[MS-B86bl] Nb2MoWPt2Al10 in Fmm2 (remark: doubtful: it includes the strain energy of another functional's geometry): formation energy referenced to the Pmm2 phases of NbMoPtAl5 and NbWPtAl5 = -0.617 meV per atom
[HSE06] tetragonal ordered Cd0.5Hg0.5C2N2S2 in I-4, sulfur-site phosphorus, with 12.5% phosphorus (remark: doubtful): computed largest energy gap near the Fermi level = 1.819 eV; vs lab value: undoped Cd0.5Hg0.5C2N2S2 (I-4): band gap = 3.27 eV
[r²SCAN] monoclinic ordered In0.4Al0.6N in C2, neutral nitrogen monovacancy (next to 3 Al and 1 In), cell size N_atoms = 30: computed largest energy gap near the Fermi level = 2.460 eV, computed HOMO-LUMO gap = 0.000 eV
[r²SCAN] tetragonal WTaSi4(110) surface in P4/mmm, film thickness 6.8 Å: E_vac − EF = 4.25 eV
[HSE06] orthorhombic BaCoO3 (barium cobaltite) in Cmcm, (100) slab, film thickness 8.5 Å: net spin moment = 0.60 Bohr magnetons per atom
[r²SCAN] rhombohedral TiTa4C5 in R-3m, tantalum-site vanadium (site 2 of 2), 1 out of 16: substitutional energy = 0.41 eV
[rVV10] trigonal PbI2 (lead(II) iodide) in P3m1, isolated sheet, 2L: electron affinity (EA) = 4.09 eV
[MACE-MPA-0 (machine-learned potential)] trigonal Al2Ga4Ag2Mg3 in P-3m1: formation energy = -0.09 eV atom⁻¹
[PBEsol] monoclinic RhIr4 in C2/m, rhodium-site platinum, 1 out of 6: electronic DOS in a window of about ±0.4 eV centered on the Fermi energy = 1.002 states/eV per atom
[r2SCAN+D3(BJ)] trigonal ordered SnS0.5Se1.5 in P3m1: computed largest energy gap near the Fermi level = 0.903 eV, computed HOMO-LUMO gap = 0.903 eV
[HSE06+D3(BJ)] trigonal Y2H2ClI3 in P3m1, neutral iodine antisite on the chlorine site, cell size N_atoms = 32: computed largest energy gap near the Fermi level = 3.817 eV, computed HOMO-LUMO gap = 3.817 eV
[PBEsol] cubic AuMgSb(110) surface in F-43m, film thickness 9.1 Å: computed bandgap = 0.00 eV
[r²SCAN] CoPt3Ni3 in R3m, (11-20) surface, 5.3 Å film: electronic DOS in a window of about ±0.2 eV centered on the Fermi energy = 0.836 states/eV per atom, spin polarization near the Fermi level = -50.12 %, highest spin moment of any atom = 2.167 μ_B
[r²SCAN] tetragonal In4AgMg5 in P4/mmm: computed bandgap = 0.00 eV
[HSE06] tetragonal SnAlZr10Sb4 in I422: electronic DOS in a window of about ±0.4 eV centered on the Fermi energy = 0.538 states/eV per atom
[r²SCAN] tetragonal TiSn2O4 in P4_2/mbc, titanium-site tungsten, 1 out of 4 (remark: doubtful): net spin magnetic moment per cell = 0.500 μ_B, highest spin moment of any atom = 0.191 μ_B
[HSE06] monoclinic Ga2Au8Sb(110) surface in C2/m, film thickness 7.5 Å: computed bandgap = 0.00 eV
[GFN1-xTB (tight binding)] In3Ga4PAs6 in Cm: K0 = 62 GPa
[LDA (VWN)] cubic NiIrY2 in Fm-3m: electronic DOS in a window of about ±0.4 eV centered on the Fermi energy = 0.549 states/eV per atom
[DSH] CuSeO4 in C2/c, neutral Cu vacancy, 36-atom cell: computed HOMO-LUMO gap = 0.000 eV, net spin magnetic moment per cell = 3 μ_B, highest spin moment of any atom = 0.887 μ_B
[PET-OMat-S (machine-learned potential)] tetragonal W5Ta4 in I4/mmm: K0 = 240 GPa
[r²SCAN] trigonal ordered Mg0.125Hg0.25Zn0.625S in P3m1: unit cell dimension a = 3.910 Å, lattice constant c = 25.90 Å
[r²SCAN] orthorhombic CoFe2Hf6N6 in Fmmm: electronic DOS in a window of about ±0.4 eV centered on the Fermi energy = 0.332 states/eV per atom, spin polarization near the Fermi level = -19.88 %, highest spin moment of any atom = 1.609 μ_B, formation energy referenced to the I4/mmm phases of Hf2CoN2 and Hf2FeN2 = 4.052 meV per atom
[LDA] GeO (germanium(II) oxide), isolated sheet: valence band maximum below the vacuum level = 6.11 eV
[HSE06] tetragonal RuNb7(100) surface in I4/mmm, film thickness 6.9 Å (remark: doubtful: it includes the strain energy of another functional's geometry): surface energy γ = 2.59 J m-2
[HSE06] cubic IrFeV6 in Pm-3, iron-site manganese, 1 out of 4 (remark: doubtful: it includes the strain energy of another functional's geometry): substitutional energy = 0.62 eV
[PBEsol] rhombohedral CdK2Cs2P2(11-20) surface in R-3m, film thickness 8.6 Å: computed direct gap Eg,dir = 0.461 eV
[HSE06] orthorhombic AgYBaSe3(110) surface in Cmcm, film thickness 12.1 Å: computed bandgap = 2.41 eV
[mBEEF] TaNbWSi6 in Fmm2, (110) surface, 8.0 Å film: E_vac − EF = 4.89 eV
[PBEsol] BaSr2Sc2O6 in I4/mmm: cell volume per atom = 15.4 Å³/atom
[HSE06] monoclinic Be2CdSe3 in Cc: cell volume per atom = 20.4 Å³/atom
[SCAN] tetragonal SrRbCl2Br(100) surface in P4/mbm, film thickness 11.4 Å: electron affinity (EA) = 1.93 eV